Computed values

Calculations on Sc$_2$Pt$_3$Si$_2$ (Pbam) (+0.75% (010) biaxial strain) with PET-OMAD-S (machine-learned potential) yield a volume per atom of 16 Å3/atom. When unstrained Sc2Pt3Si2 (Pbam) is measured, the volume is 15.87 Å³/atom (298 K, diffraction). With PBE+D3(BJ), we obtain for hcp Cu (-1.6% (0001) biaxial strain) a mean density of states in a window of roughly ±0.2 eV centred on E$_F$ of 0.322 states/eV per atom, a ⟨v$_F$⟩ of 10.06 10⁵ m/s and a strain energy of 7.477 meV atom⁻¹.